Task: estimate the r2SCAN meta-GGA result for TlTa3O9 in P2_1/m, no. 11.
Answer: net spin moment 0.00 Bohr magnetons per atom

Q: What does HSE06 with spin-orbit coupling give for SiS2 in P4_2/mnm, no. 136 (donors: 5, acceptors: 5, bias: 0.3, permittivity: 11.7)?
A: The calculated excess of the smallest direct bandgap over the fundamental bandgap is 0.00 eV and the electron density-of-states effective mass on the n side is 0.21 m₀.

Q: What does r2SCAN+rVV10 give for ordered InSe0.75S0.25 in R3m, no. 160?
A: The formation energy per atom is -0.66 eV/atom.

Q: What does r2SCAN meta-GGA give for HfNi5 in F-43m?
A: The largest site-resolved magnetic moment is 0.66 Bohr magnetons, the saturation magnetic polarisation Js is 0.24 T, the absolute value of the spin polarization at EF is 59 % and the energetic preference for ferromagnetism over the lowest-lying alternative ordering is 57 meV per magnetic atom.

Q: What does r2SCAN meta-GGA give for wulfenite (PbMoO4) in I4_1/a, no. 88?
A: The atomic volume is 15.0 Å^3/atom.
Experimentally, it has a volume of 14.88 Å³/atom (diffraction).

Q: What does Boltzmann equation in the hybrid HSE06 give for RbInO2 in R-3m, no. 166 (temperature: 300)?
A: The direction-averaged lattice thermal conductivity κ_lat at room temperature from the HSE06 phonon BTE is 7.51 W/m-K, the lattice thermal conductivity along the least conductive direction at room temperature (BTE, HSE06) is 5.35 W/m-K, the HSE06 Boltzmann-transport lattice thermal conductivity anisotropy (highest/lowest direction) at room temperature is 1.60, the phonon ⟨Γ/ω⟩ at room temperature (HSE06, BTE) is 2.38 % and the proportion of lattice thermal conductivity due to interband phonon tunnelling at room temperature (Boltzmann transport, HSE06) is 2.40 %.

Task: estimate the r2SCAN meta-GGA result for Ca2Ni5Cu12 in R-3m, no. 166.
Answer: density 7.60 g/cm³, energy relative to competing phases 14 meV/atom, cohesive energy of the solid 3.96 eV/atom and electronic DOS g(EF) 0.43 per eV per atom

Task: estimate the r2SCAN meta-GGA result for Hf4ON(100) in P2_1/c, no. 14.
Answer: work function Φ 3.83 eV

Task: estimate the HSE06 hybrid DFT result for Y6Pt2C in C2/m, no. 12.
Answer: density 6.99 g/cm³ and energy relative to competing phases 50 meV/atom

Task: estimate the r2SCAN+rVV10 result for ZnAlON(110) in Pmc2_1, no. 26.
Answer: specific surface energy 2.00 J m⁻²

Task: estimate the r2SCAN meta-GGA result for BaPd2Ga in Pmmn.
Answer: r2SCAN resistivity of a square wire of width 8 nm at room temperature, including any spin-orbit correction 24.6 micro-ohm cm, electron transport relaxation time τtr at room temperature (Drude model, r2SCAN, incl. any SOC correction) 16.4 fs, r2SCAN Ziman electron-phonon resistivity at 77 K, SOC-corrected where applicable 3.42 micro-ohm cm, ħω_p (r²SCAN) 4.19 eV, phonon-limited TCR at room temperature (r2SCAN, including any SOC correction) 0.347 % per K and maximum-to-minimum directional resistivity ratio from r2SCAN with any spin-orbit coupling correction 6.65

Task: estimate the r2SCAN meta-GGA result for TaVB4 in P6/mmm, no. 191.
Answer: largest site-resolved magnetic moment 0.63 Bohr magnetons, saturation magnetic polarisation Js 0.00 T, absolute value of the spin polarization at EF 0.00 % and energetic preference for ferromagnetism over the lowest-lying alternative ordering -8 meV per magnetic atom